DFT results

Q: What does r²SCAN+U give for A-site-ordered perovskite CaCu<sub>3</sub>Fe<sub>4</sub>O<sub>12</sub> (space group Im-3)?
A: The atomic volume is 10 Å³/atom.

Q: What does DFT (r2SCAN) give for BaSrAuIn (space group Amm2)?
A: The atomic volume is 35 Å³/atom.

Task: estimate the DFT (r2SCAN) result for BaPd<sub>3</sub>Ge (space group Imma).
Answer: atomic volume 22 Å³/atom

Q: What does r²SCAN+U give for Sr2CePuO6 (space group P21/c)?
A: The atomic volume is 16 Å³/atom.

Q: What does r²SCAN+U give for Ce<sub>4</sub>RhBr<sub>5</sub> (space group C2/m)?
A: The atomic volume is 32 Å³/atom.

Task: estimate the DFT (r2SCAN) result for TaCo2Cu (space group P4/mmm).
Answer: atomic volume 12 Å³/atom

Q: What does DFT (r2SCAN) give for Ti2V (space group P21/m)?
A: The atomic volume is 16 Å³/atom.

Task: estimate the DFT (r2SCAN) result for KCeB<sub>12</sub> (space group Fm-3m).
Answer: atomic volume 10 Å³/atom

Task: estimate the r²SCAN+U result for MnTiO<sub>3</sub> (space group Cmcm).
Answer: atomic volume 15 Å³/atom
Measurements on MnTiO3 (R-3) find a volume of 10.89 Å³/atom (diffraction).

Q: What does DFT (r2SCAN) give for U<sub>4</sub>Tc<sub>7</sub>Ge<sub>6</sub> (space group Im-3m)?
A: The atomic volume is 17 Å³/atom.

Task: estimate the r²SCAN+rVV10 result for CsTiPSe<sub>5</sub> (space group P-1).
Answer: atomic volume 29 Å³/atom

Q: What does DFT (r2SCAN) give for CoRh4Pt (space group P4/mmm)?
A: The atomic volume is 14 Å³/atom.

Task: estimate the DFT (r2SCAN) result for La<sub>12</sub>Co<sub>6</sub>Ga (space group Im-3).
Answer: atomic volume 27 Å³/atom

Task: estimate the DFT (r2SCAN) result for ZrCoGa<sub>5</sub> (space group P4/mmm).
Answer: atomic volume 16 Å³/atom

Task: estimate the DFT (r2SCAN) result for HfNbIn<sub>2</sub> (space group P4/mmm).
Answer: atomic volume 20 Å³/atom

Task: estimate the DFT (r2SCAN) result for Rb<sub>2</sub>TiO<sub>3</sub> (space group Cmcm).
Answer: atomic volume 17 Å³/atom